Crystal; Space group; System; experimental value; Theory; Remark; Result
BaCu2TiSe4; P2/c, no. 13; -; -; r2SCAN, quasi-harmonic to first order; -; "direction-averaged linear expansion coefficient αL(300 K) computed with the r2SCAN functional 15.8 10⁻⁶/K; mean linear CTE (300–1000 K, r2SCAN) 16.2 10⁻⁶/K; r2SCAN-calculated mean Grüneisen constant at 300 K 1.18; r2SCAN thermal pressure coefficient at 300 K 1.72 MPa/K"
Cs2CoMnF6; Fm-3m, no. 225; -; -; r2SCAN+rVV10; -; theoretical smallest direct band-gap energy Eg,dir 1.87 eV
Rb3VCl5; P21/m, no. 11; -; -; r2SCAN+rVV10; -; "maximum local magnetic moment 2.30 Bohr magnetons; magnetic polarization J 0.00 T; E(lowest non-FM order) − E(FM) -240 meV per magnetic atom"
Cd5S4Cl2; Cm, no. 8; -; -; a fit to the RPA's screening (on r2SCAN's bands); -; range-separation parameter μ 1.22 Å⁻¹
Cs3NiGeO5; Cm; -; -; r2SCAN+U; the magnetic order is undecided; "maximum local magnetic moment 0.82 Bohr magnetons; magnetic polarization J 0.05 T; E(lowest non-FM order) − E(FM) 0.0 meV per magnetic atom"
nitronium nitrate (N2O5); -; -; -; HSE06 hybrid DFT; -; theoretical smallest direct band-gap energy Eg,dir 3.32 eV
HfCl2F2; I4/mmm, no. 139; -; -; r2SCAN+rVV10; -; net magnetization 0.00 Bohr magnetons per atom
EuRh2H4; I41/a; -; -; r2SCAN meta-GGA; -; "maximum local magnetic moment 6.63 Bohr magnetons; magnetic polarization J 1.14 T; spin polarization ratio at the Fermi energy (absolute value) 23 %; E(lowest non-FM order) − E(FM) 13 meV per magnetic atom"
K4V2O7; C2/m, no. 12; NM calculation; -; r2SCAN+U; -; ΔHf -2.39 eV per atom
K2MgSn; Cmcm, no. 63; -; -; HSE06 hybrid DFT; -; theoretical band gap Eg 0.45 eV
Ca2CrOsO6; P21/c; transition: Curie; -; r2SCAN linear response; -; "TC^MFA (linear response) 517 K; Weiss temperature from linear-response exchange parameters -563 K; spin-wave bandwidth (linear response) 112 meV"
Li2Mn(OH)6; P31c, no. 159; -; -; r2SCAN+rVV10; the magnetic order is undecided; net magnetization 0.20 Bohr magnetons per atom
Co2Ge3S3; R-3, no. 148; -; -; GGA-PBE; -; B0 105 GPa
Sb2O3; Pccn, no. 56; -; optical gap 3.3 eV (orthorhombic); DD-r2SCANH with spin-orbit coupling; -; theoretical band gap Eg 3.89 eV
orthorhombic ErCoO3; -; -; -; r2SCAN meta-GGA; -; "density ρ 9.11 g/cm3; signed distance to the hull of all other phases (positive above) -19 meV atom⁻¹"
Ni2SnSb; P-6m2, no. 187; -; -; r2SCAN meta-GGA; -; "density ρ 8.74 g/cm3; signed distance to the hull of all other phases (positive above) -9 meV atom⁻¹; cohesive energy 4.03 eV per atom; electronic density of states at the Fermi level N(EF) 0.49 per eV per atom"
PdAuPb; Pnma; -; -; r2SCAN meta-GGA; -; atomic volume 20.0 Å³ per atom
Ta2Os5CuB2; P4/mbm; -; -; GGA-PBE; -; B0 303 GPa
antiperovskite Y3AlC; -; -; -; r2SCAN meta-GGA; -; "density ρ 4.35 g/cm3; signed distance to the hull of all other phases (positive above) -96 meV atom⁻¹; cohesive energy 5.25 eV per atom; electronic density of states at the Fermi level N(EF) 0.09 per eV per atom"
BaMg5Sb4; Pmmn, no. 59; -; -; r2SCAN+rVV10; -; atomic volume 29.8 Å³ per atom
Cs2KCrF6; Fm-3m, no. 225; -; -; r2SCAN+U+rVV10; the magnetic order is undecided; net magnetization 0.30 Bohr magnetons per atom
Pt6Cu2B; Fm-3m; -; -; r2SCAN meta-GGA; -; "density ρ 17.17 g/cm3; cohesive energy 5.50 eV per atom; electronic density of states at the Fermi level N(EF) 0.78 per eV per atom"
RhPSe; P213, no. 198; -; density 7.26 g/cm³ (pyrite type, 298 K, ordered, X-ray density); r2SCAN+rVV10; -; "density ρ 7.21 g/cm3; signed distance to the hull of all other phases (positive above) 19 meV atom⁻¹; cohesive energy 4.78 eV per atom"
HfTa4As4; I4/m, no. 87; -; -; r2SCAN meta-GGA; -; "density ρ 11.69 g/cm3; signed distance to the hull of all other phases (positive above) 138 meV atom⁻¹; cohesive energy 6.09 eV per atom; electronic density of states at the Fermi level N(EF) 0.41 per eV per atom"
Li2NiFe2O5; C2/m, no. 12; -; -; r2SCAN+U; -; "maximum local magnetic moment 4.00 Bohr magnetons; magnetic polarization J 1.28 T; E(lowest non-FM order) − E(FM) -43 meV per magnetic atom"
spinel MnSc2S4; -; -; volume 21.30 Å³/atom (diffraction); r2SCAN meta-GGA; -; atomic volume 21.3 Å³ per atom
zinc-blende CdS; F-43m; no spin; CdS (P63mc): bulk modulus 62 GPa; r2SCAN+rVV10; -; B0 63 GPa
KCu2O3; I41/amd; -; -; r2SCAN meta-GGA; -; "density ρ 4.32 g/cm3; cohesive energy 3.85 eV per atom; electronic density of states at the Fermi level N(EF) 0.232 per eV per atom"
Mg(OH)2·H2O; P1, no. 1; -; -; r2SCAN+D3; -; atomic volume 7.5 Å³ per atom
HfTa2W2C5; R-3m, no. 166; -; -; r2SCAN meta-GGA; -; "density ρ 14.67 g/cm3; signed distance to the hull of all other phases (positive above) 96 meV atom⁻¹; cohesive energy 8.11 eV per atom; electronic density of states at the Fermi level N(EF) 0.21 per eV per atom"
RbLiY2S4; R-3m, no. 166; -; -; r2SCAN+rVV10; -; "density ρ 3.52 g/cm3; signed distance to the hull of all other phases (positive above) 6 meV atom⁻¹; cohesive energy 5.08 eV per atom"
LaMnPO; P4/nmm, no. 129; -; -; r2SCAN meta-GGA; -; "density ρ 5.49 g/cm3; signed distance to the hull of all other phases (positive above) -163 meV atom⁻¹; cohesive energy 5.58 eV per atom"